First-principles data

According to DFT-r2SCAN, Ta₄AlW₅ (space group P4/mmm) has a volume per atom of 17 Å³ per atom.

According to DFT-PBEsol, Ag₆In₂SnSb (space group P-6m2) has a volume per atom of 21 Å³ per atom.

At the DFT-r2SCAN level, H₄MnAs₃NS₆ (space group R3) (+0.75% biaxial strain parallel to (0001)) shows a volume per atom of 19 Å³ per atom. When unstrained H4MnAs3NS6 (R3) is measured, the volume is 17.63 Å³/atom (93 K, diffraction).

At the MACE-MPA-0 (machine-learned potential) level, Cu4Hg2SnGeSe8 (space group Amm2) shows a volume per atom of 25 Å³ per atom.

According to rev-vdW-DF2, W₂MoSe₆ (space group P-6m2) (+0.75% biaxial strain parallel to (0001)) has a volume per atom of 21 Å³ per atom.

At the PET-OMat-S (machine-learned potential) level, SnNi4S4 (space group I-42m) shows a volume per atom of 17 Å³ per atom.

According to PET-OMat-S (machine-learned potential), Cr₂Au₃Cu (space group P4/mmm) (remark: not the ground state) has a volume per atom of 16 Å³ per atom.

At the r²SCAN+D3(BJ)-ATM level, C₁₆H₄Cl₄N₄ (space group P-1) (under 4 GPa pressure) shows a volume per atom of 11 Å³ per atom. Experimentally, C16H4Cl4N4 (P-1) at ambient pressure has a volume of 12.89 Å³/atom (296 K, diffraction).

At the DFT (LDA) level, Ti₂VSi₃ (space group Amm2) (+1% biaxial strain parallel to (010)) shows a volume per atom of 13 Å³ per atom.

At the PBEsol+D3 level, KTlCdSnTe₄ (space group I222) shows a volume per atom of 31 Å³ per atom.

According to r²SCAN+D3(BJ), selenium (space group P4₂/mnm) (remark: doubtful: the k-mesh, or the interpolation on it, may be too coarse) has a volume per atom of 27 Å³ per atom. In the lab, Se (P21/c) shows a volume of 30.28 Å³/atom (diffraction).

At the DFT-r2SCAN level, Pt₄Ni₃PdAu₄In₄ (space group I4mm) shows a volume per atom of 16 Å³ per atom.

At the DFT-PBEsol level, BaSrAgBi (space group F-43m) shows a volume per atom of 33 Å³ per atom.

At the r²SCAN+rVV10 level, MnP-type molybdenum monoarsenide (space group Pnma) (+1.5% uniaxial strain parallel to [010]) shows a volume per atom of 16 Å³ per atom.

According to DFT-r2SCAN, CuAlSSe (space group P1) (ordered P1 structure with 58% unlike-atom pairs) has a volume per atom of 20 Å³ per atom.

According to r²SCAN+rVV10, W₃S₂Te₄ (space group P3m1) has a volume per atom of 24 Å³ per atom.

According to DFT-r2SCAN, Ti₄Ag₃Au₅ (space group I4mm) (ordered I4mm structure with 30% unlike-atom pairs) has a volume per atom of 17 Å³ per atom.

According to MACE-MPA-0+D3(BJ) (machine-learned potential), HfSn₃O₈ (space group Cmmm) has a volume per atom of 12 Å³ per atom.

At the DFT-r2SCAN level, Sr₂HfNiO₆ (space group P4/mmm) (-0.75% biaxial strain parallel to (110)) shows a volume per atom of 12 Å³ per atom.

At the HSE06+D3 level, C₄H₃RuO₄P (space group Cc) shows a volume per atom of 15 Å³ per atom.

According to DFT-HSE06, SrVF₆ (space group R-3m) has a volume per atom of 13 Å³ per atom.

According to PET-OMat-S (machine-learned potential), TiCoNiAl (space group P4/nmm) has a volume per atom of 13 Å³ per atom.

At the DFT-PBEsol level, hexagonal gadolinium oxysulfide (space group P-3m1) (+2.25% biaxial strain parallel to (11-20)) shows a volume per atom of 17 Å³ per atom. Experimentally, unstrained Gd2O2S (P-3m1) has a volume of 17.15 Å³/atom (293 K, diffraction).

According to PET-OMat-S (machine-learned potential), LaRu2In2B (space group P4/mmm) has a volume per atom of 19 Å³ per atom.